Rb2B10O14(OH)4·H2O (P-1): theory against experiment

Volume: calculated: r2SCAN 10.79 Å³/atom | expt.: 10.92 Å³/atom (diffraction)